Simulation summary

Q: What does EAM (force field) give for Ti₄CoCuAl₄ (P4mm, No. 99) (superlattice, 2/2 stacking)?
A: The bulk modulus is 82 GPa.

Task: estimate the r2SCAN meta-GGA result for Pd₃Se (Cmcm, No. 63).
Answer: density of states within about 0.4 eV of the Fermi level 0.511 states/eV per atom

Task: estimate the HSE06 hybrid DFT result for Th₂SnPbS₆ (Pm, No. 6) (superlattice, 1/1 stacking).
Answer: volume 25 Å³/atom

Q: What does HSE06 hybrid DFT give for Cu2AlGaTe4 (I-4) (1 + 1 superlattice)?
A: The density is 5.518 g/cm³, the mean distance to the nearest neighbour is 2.608 Å, the lattice constant a is 6.065 Å, the lattice constant c is 12.01 Å, the mean distance from Ga to its 4 nearest neighbours is 2.642 Å and the mean distance from Al to its 4 nearest neighbours is 2.632 Å.

Q: What does HSE06 hybrid DFT give for WIr₂ (C2/m, No. 12)?
A: The energy of formation is -0.2 eV/atom.

Q: What does LAK give for SrMg3Ag2 (P6/mmm)?
A: The density of states within about 0.4 eV of the Fermi level is 0.504 states/eV per atom.

Task: estimate the DFT (PBEsol) result for Rb₂Pt₃Se₄ (Fmmm, No. 69).
Answer: mean electron mass 0.64 m_e

Q: What does WC give for hexagonal ZnS?
A: The mean electron mass is 0.17 m_e.
Experimentally, it has an electron mass of 0.28 m_e (experimental value quoted from Madelung's 1992 compilation).